Experimentally, AlCuS2 (I-42d) has a volume of 18.38 Å³/atom (diffraction).
Task: estimate the r2SCAN+rVV10 result for trigonal AlCuS2 in P-3m1, #164.
Answer: cell volume per atom 18.8 Å^3/atom

When SnCl2 (Pnma) is measured, the density is 3.95 g/cm³ (given as specific gravity) and the cohesive energy is 3.13 eV per atom (heats of formation).
Task: estimate the r2SCAN+rVV10 result for orthorhombic SnCl2.
Answer: density 3.64 g/cc and cohesive energy 3.22 eV per atom

Task: estimate the r²SCAN result for hexagonal Zn5Ca in P6/mmm, #191.
Answer: density 5.97 g/cc, decomposition energy ΔE_d (compound minus competing phases) -20 meV/atom, cohesive energy 1.84 eV per atom and density of states at the Fermi level 0.31 per eV per atom

Task: estimate the r²SCAN result for Mo3Te2O15 in Cc.
Answer: E_f -1.59 eV per atom

Q: What does r²SCAN give for monoclinic Cd2SrRb2O4 in C2/m, #12?
A: The lattice thermal conductivity along the most conductive direction at 300 K (BTE, r2SCAN) is 3.09 W m-1 K-1, the Λ_50 at 300 K (phonon BTE, r2SCAN) is 21.9 nm, the isotropic average of the lattice thermal conductivity tensor at 300 K without isotopic disorder (phonon Boltzmann equation, r2SCAN meta-GGA) is 2.68 W m-1 K-1 and the r2SCAN BTE 4ph share of heat-carrying phonon scattering at T = 300 K is 10 %.

Task: estimate the r2SCAN+rVV10 result for half-Heusler IrHfSb.
Answer: static dielectric constant ε_0 19.8

In experiments on Ta2O5 (phase not stated), the cohesive energy is 7.16 eV per atom (atomization enthalpy at 298 K, from measured heats, thermochemical cycle). In experiments on Ta2O5 (β, orthorhombic), the density is 8.18 g/cm³.
Task: estimate the r2SCAN+rVV10 result for monoclinic Ta2O5 in C2, #5.
Answer: density 9.62 g/cc, decomposition energy ΔE_d (compound minus competing phases) 401 meV/atom and cohesive energy 7.15 eV per atom

Q: What does G0W0 with spin-orbit coupling give for trigonal AlBaSiH in P3m1, #156?
A: The computed E_gap is 1.32 eV.

Task: estimate the HSE06 result for tetragonal ZnCN2 in I-4m2, #119.
Answer: high-frequency dielectric constant 3.29, lowest optical phonon frequency at Γ 188 1/cm and highest zone-centre vibrational frequency including the LO shift 2301 1/cm

Q: What does r2SCAN, for the best-conducting or the mean polarisation give for SrSn4 in Cmcm?
A: The lowest plasmon energy (best-conducting or mean polarization) is 13.34 eV.

Task: estimate the r2SCAN with spin-orbit coupling result for Cd3PI3 in Pmm2.
Answer: valence-band-edge spin splitting calculated with r²SCAN 0.000 meV, Rashba spin-orbit coupling strength at the top of the valence band in r2SCAN 0.02 eV Å, CBM spin splitting (r2SCAN) 1 meV, r²SCAN conduction-band-edge Rashba constant 0.11 eV Å and fraction of the CBM spin texture along a single axis (r2SCAN) 60 %

Q: What does the Bethe-Salpeter equation (on r2SCAN's bands) give for orthorhombic SeO2 in P212121, #19?
A: The lowest singlet exciton binding energy from the Bethe–Salpeter equation is 1.106 eV, the splitting between the lowest singlet and the lowest bright exciton is 112 meV, the energy of the first non-dark singlet exciton relative to the lowest singlet is 112 meV, the total oscillator strength of the lowest bright exciton is 2.48 per nm³, the f_osc (first bright exciton, optimal polarization) is 7.4 per nm³ and the energy of the lowest singlet exciton relative to the lowest triplet is 471.9 meV.

Task: estimate the isotropic Eliashberg theory in PBEsol result for B2 MgSc in Pm-3m, #221.
Answer: superconducting critical temperature T_c from the isotropic Eliashberg equations 0.0 K

Q: What does r²SCAN give for RbNa2AgO2 in Pnnm?
A: The E_f is -1.10 eV per atom.

Task: estimate the r²SCAN result for trigonal Hf2C in P-3m1, #164.
Answer: magnetic moment per atom 0.00 μB per atom

Task: estimate the r2SCAN+D4 result for trigonal AgI in P-3m1, #164.
Answer: smallest separation ΔE_min to the next band for near-edge hole states 0.00 eV, minimum eigenvalue of the hole effective-mass tensor 1.94 m_0, m_h* along the heaviest direction 2.26 m_0, energy separation between the highest and second-highest valence bands at the VBM k-point 0.00 eV and mean conduction-band effective mass parallel to the layers 0.31 m_0

Q: What does HSE06 give for LaCd2SbO6 in Cm?
A: The E_f is -1.85 eV per atom.

Q: What does HSE06 give for rhombohedral ZnK2Cs2P2 in R-3m, #166?
A: The computed min. direct gap is 1.99 eV.

Q: What does HSE06 give for tetragonal ThBi2O4Te in P4/mmm, #123?
A: The computed E_gap is 0.22 eV.

Task: estimate the r²SCAN result for cubic RuCoMnGe in F-43m, #216.
Answer: computed E_gap 0.00 eV

Q: What does DD-r2SCANH with spin-orbit coupling give for monoclinic NaSbP2S6 in P21, #4?
A: The excess of the smallest direct bandgap over the fundamental bandgap at the DD-r2SCANH level is 0.11 eV.

Q: What does r2SCAN+rVV10 give for cubic NbCs3S4 in I-43m, #217?
A: The magnetic moment per atom is 0.00 μB per atom.

Experiment gives CoS2 (Pa-3) an ordered moment of 0.9 μB (pyrite, for Co, 2 K) and a saturation moment per atom of 0.293 μB (pyrite).
Task: estimate the r²SCAN result for cattierite (CoS2).
Answer: largest atomic magnetic moment 1.05 μ_B, magnetic polarization J 0.28 T, absolute spin polarisation at the Fermi level 100 % and energy of the lowest non-ferromagnetic order relative to the ferromagnetic state 68 meV per magnetic atom

Task: estimate the r²SCAN result for rhombohedral SnGaNi3S2 in R-3m, #166.
Answer: E_f -0.40 eV per atom

Q: What does r²SCAN give for trigonal TiLaSbO6 in P312, #149?
A: The magnetic moment per atom is 0.00 μB per atom.

Task: estimate the r2SCAN+rVV10 result for Rb3Sb2Cl9 in P-3m1.
Answer: cell volume per atom 30.7 Å^3/atom

Q: What does r²SCAN give for TiWS in P4/nmm?
A: The magnetic moment per atom is 0.00 μB per atom.

Q: What does r2SCAN+rVV10 give for tetragonal ordered Rb0.5Na0.5AlSe2 in I422, #97?
A: The lowest optical phonon frequency is -38 1/cm and the highest zone-centre vibrational frequency including the LO shift is 410 1/cm.

Task: estimate the DD-r2SCANH result for orthorhombic PSCl in Ama2, #40.
Answer: excess of the smallest direct bandgap over the fundamental bandgap at the DD-r2SCANH level 0.43 eV

Q: What does HSE06 give for P4S5 in P21/m?
A: The computed min. direct gap is 3.17 eV.

Q: What does r2SCAN+D4 give for tetragonal ordered BiOI0.5Cl0.5 in P4mm, #99 (remark: or more)?
A: The m_h* along the heaviest direction is 50 m_0.

In the lab, BP (zincblende, F-43m) shows an electron mass of 0.67 m_e (300 K).
Task: estimate the r²SCAN result for wurtzite BP in P63mc.
Answer: average electron effective mass 0.34 m_0